First-principles data

Crystal, Space group, System, Functional, Remark, Formation energy per atom [eV atom⁻¹], experiment
zinc-blende AlAs, F-43m, -, r2SCAN+rVV10, -, -0.6, formation enthalpy = -27 kcal/mol
cubic Laves phase GdRh2, -, -, r²SCAN, -, -0.7, "formation enthalpy = -196.2 kJ/mol (powder, direct synthesis calorimetry)"
Ag8SiS6, Pna21, -, LDA, it relaxed far from the starting structure, -0.2, -
Nd2Zr2O7, Fd-3m, -, r²SCAN, -, -3.8, "formation enthalpy = -4122 kJ/mol, or -3.8835 eV/atom (298 K)"
BaMnF4, Cmc21, -, revPBE, -, -3.0, -
Co2MnGe, Fm-3m, -, vdW-DF2, -, -0.1, "formation enthalpy = -0.3275 eV/atom (powder, 298 K, high-temperature direct synthesis calorimetry)"
LaTi2Al20, Fd-3m, -, MS2, -, -0.3, -
β-Na2S2, P63/mmc, -, LAK, -, -1.0, "formation enthalpy = -398 kJ/mol (powder, 298.15 K, experimental value quoted from the National Bureau of Standards tables)"
Pd2Al, Pnma, -, GGA-PBE, -, -0.8, -
LiGaS2, Pna21, -, r2SCAN+D3, -, -1.2, -
tetragonal Ru2Ge3, -, -, r2SCAN-L, -, -0.3, -
α-BaZn2As2, -, -, r²SCAN, -, -0.8, -
EuMnO3, Pnma, -, GGA-PBE, -, -2.4, -
Li3NiCoMnO6, C2, -, r2SCAN+U, -, -1.9, -
3C-GaP, -, r²SCAN-relaxed geometry, RPA, -, -0.5, "formation enthalpy = -103.2 kJ/mol (298 K, tin solution calorimetry)"
Sc3CrO6, R-3, -, r2SCAN0, -, -3.6, -